We ran DFT-LDA on Mo3CAs (space group Cmcm, #63) and found that its calculated band gap E_g is 0.00 eV. In experiments on bulk CdSe0.4Te0.6 (alloy), the band gap is 1.32 eV (minimum of gap versus composition). We ran HSE06 hybrid DFT on the ordered CdSe0.4Te0.6 (1 0 0) surface (space group Imm2, #44) (6.7 Å film) and found that its calculated band gap E_g is 2.25 eV. When the (11-20) surface of Ta2RuNiSi2 (space group R3m) (10.2 Å film) is calculated with HSE06 hybrid DFT (remark: doubtful: the gap is so narrow that the bands may be crossed or inverted), the calculated band gap E_g is 0.13 eV. When the (001) surface of BaNiSi (space group Cmce) (7.5 Å film) is calculated with r2SCAN+rVV10, the calculated band gap E_g is 0.00 eV. When MgTiIrAl (space group F-43m, #216) is calculated with HSE12, the calculated band gap E_g is 1.88 eV. When the MnPt2Zn8 (0 1 0) surface (space group Immm, #71) (3.5 Å film) is calculated with r2SCAN+rVV10 (remark: not the ground state), the calculated band gap E_g is 0.00 eV. When the (100) surface of Li2BaGeO4 (space group I-42m) (10.8 Å film) is calculated with HISS+SOC, the calculated band gap E_g is 5.31 eV. Experimentally, DyVO4 (I41/amd) has a band gap of 3.72 eV (powder, diffuse reflectance). We ran HSE06 hybrid DFT on DyVO4 (space group I41/a, #88) and found that its calculated band gap E_g is 3.98 eV.